DFT results

compound, symmetry, method, volume [A^3/atom], measured
PbCu2SiS4, P3221, r²SCAN, 20.0, -
Ba12V4O19, C2, r²SCAN, 17.9, -
Ho4Ni10Ga21, C2/m, r²SCAN, 15.0, volume 15.07 Å³/atom (diffraction)
ScGe3, Cmcm, LDA, 17.4, -
Fe4AlSi3, P4/mmm, GGA-PBEsol, 10.4, -
Sc2Pd3Sn, P-3m1, r²SCAN, 17.6, -
BiSc4Te3, I4/mmm, r²SCAN, 25.9, -
HfNiAl, P-62m, r²SCAN, 15.4, -
Pb8Zr4Ti3SnO24, I4mm, r2SCANh, 13.6, -
ZrNbGa, P63/mmc, r2SCAN+rVV10, 18.2, -
Ca24Ti3SnO32, Pm-3m, r2SCANh, 14.0, -
Ca15Cu16CrO32, C2/m, r2SCAN+U, 11.7, -
iron diarsenide (FeAs2), Pnnm, r2SCANh, 14.8, volume 15.23 Å³/atom (diffraction)
AgZn2InTe4, I-42m, r2SCAN+rVV10, 30.7, -
barium iron niobate (Ba2FeNbO6), Fm-3m, r2SCANh, 13.2, -
Ga4AlN5, I-4m2, r²SCAN, 11.2, -
CaAuBi, F-43m, r²SCAN, 27.4, volume 26.80 Å³/atom (diffraction)
Ni3Se8, R-3, OFR2, 18.5, -
Sr4Ta3O10, I4/mmm, r2SCAN+rVV10, 13.6, -
Sr6Ga7O16, I-43d, r²SCAN, 17.5, -
Cu2HgAlS4, I-42m, r2SCAN+rVV10, 19.5, -
montroydite (mercury(II) oxide), Pnma, r²SCAN, 16.7, volume 16.07 Å³/atom (diffraction)
chalcopyrite BeSiAs2, I-42d, rev-vdW-DF2, 19.1, -
Sr4Ga6O12Se, I-43m, r²SCAN, 18.9, -